Simulation summary

Compound	Symmetry	Case	Functional	Remark	Result	experiment
Sc4CNSe2	P2/m	Ti substituting for Sc (next to 2 C and 1 N), 1 in 16	PET-OMat-S (machine-learned potential)	-	substitution energy 0.69 eV	-
LaY2Mn4Sn4	Immm, no. 71	-	HSEsol	-	N(E) within ~0.4 eV of EF 0.435 states/eV per atom; spin polarization near the Fermi level -61.31 %; largest local spin magnetic moment μ_spin 4.328 μ_B	-
W8Ru	I4/mmm	-	r²SCAN	-	heat of formation 0.09 eV/atom	-
(11-20)-oriented ZrTi2Pt3Si3 surface	P3m1, no. 156	4.2 Å thick	r²SCAN	-	surface formation energy 2.08 J m⁻²	-
Hf4InTe8	R-3m, no. 166	neutral Hf vacancy (V_Hf) (site 1 of 2), 26-atom supercell, elemental reference states	optB88-vdW	doubtful	ΔEf 2.13 eV	-
(11-20)-oriented Ti2In surface	P6_3/mmc, no. 194	7.0 Å thick	GGA-PBEsol	-	N(E) within ~0.2 eV of EF 1.669 states/eV per atom	-
Na2TiTeO6	R-3, no. 148	-	MACE-MPA-0 (machine-learned potential)	-	volume 11.5 Å³ per atom	-
CeSF	P4/nmm, no. 129	-	HSE12s	doubtful: the run may have ended in a false, metastable or unconverged electronic or spin state	theoretical band gap 0.00 eV	band gap = 2.08 eV (optical absorption edge)
Pb5Se2Te3	Fmmm, no. 69	Au atom occupying a Pb lattice site (Au_Pb) (next to 5 Se and 1 Te), site fraction 1/15	r²SCAN	-	theoretical widest gap in the density of states around EF 0.716 eV; theoretical electronic gap between occupied and empty levels 0.000 eV	-
AcHBrI	R3m, no. 160	-	HSE06+SOC	-	theoretical widest gap in the density of states around EF 4.442 eV; theoretical electronic gap between occupied and empty levels 4.442 eV	-
Y2ScAg3S6	P31m, no. 157	-	HSE	-	compression modulus 64 GPa	-
chalcopyrite CdGeAs2	-	Sb atom occupying an As lattice site (Sb_As), site fraction 1/16	r²SCAN	-	lattice parameter a 6.015 Å; lattice parameter c 11.33 Å; mean distance between the dopant and its 4 nearest neighbours 2.689 Å; volumetric strain based on volume per atom 1.465 %	-
tetragonal GeP	-	-	WC	-	N(E) within ~0.4 eV of EF 0.258 states/eV per atom	-
CaInBr3	-	(010) film, about 14 Å thick, with Ag for the outermost In	HISS+SOC	-	theoretical band gap 3.89 eV	-
Sr2AuSb	P4/mmm, no. 123	neutral Sr vacancy (V_Sr), supercell size: 32 atoms	r²SCAN	-	N(E) within ~0.4 eV of EF 0.318 states/eV per atom	-
InAl3P2As2	R3m, no. 160	-	GGA-PBEsol	-	theoretical widest gap in the density of states around EF 1.272 eV; theoretical electronic gap between occupied and empty levels 1.272 eV	-